Calculated properties

In experiments on P (black phosphorus), the band gap is 0.3 eV (layered). According to DD-r2SCANH, rhombohedral P [R-3m, No. 166] has a calculated bandgap of 4.56 eV.

Experiment gives BiSbSe2Te (alloy, R-3m) at ambient pressure a band gap of 0.16 eV (300 K, onset of infrared transmittance). At the rVV10 level, monoclinic BiSbSe2Te [P21/m, No. 11] (at 1 GPa) shows a calculated bandgap of 0.25 eV.

At the DFT-LDA level, tetragonal Mg4RbP2Sb [P4/mmm, No. 123] shows a calculated bandgap of 0.90 eV.

At the HSE level, trigonal Ga3Sc2YN6 [P-3m1, No. 164] shows a calculated bandgap of 1.36 eV.

At the HSEsol+SOC level, hexagonal Al3RhTa2 [P63/mmc, No. 194] shows a calculated bandgap of 0.00 eV.

According to GGA-PBEsol, W3Rh [Pm-3m] has a calculated bandgap of 0.00 eV.

According to HSEsol, TaNb2W3 [P2/m] has a calculated bandgap of 0.00 eV.

At the r2SCAN+D3(BJ) level, trigonal Al3Cu2 [P-3m1, No. 164] (+1.2% shear strain between [11-20] and [0001]) shows a calculated bandgap of 0.00 eV.

At the HSE level, Pt2NiCuAl2 [R3m] (+4.5% shear strain between [1-100] and [11-20]) shows a calculated bandgap of 0.00 eV.

At the SCAN+rVV10 level, hexagonal SnAlHf4C2 [P-6m2, No. 187] shows a calculated bandgap of 0.00 eV.

According to HSE, Cd2ZnTe3 [P3m1] (+1% biaxial strain in the (0001) plane) has a calculated bandgap of 1.53 eV.

Experimentally, ScYO3 (phase not stated) has a band gap of 5.8 eV (film, co-sputtered on Ge). At the evGW0@r2SCAN level, monoclinic ScYO3 [P21/m, No. 11] (on the lattice of LaScO3) shows a calculated bandgap of 5.11 eV.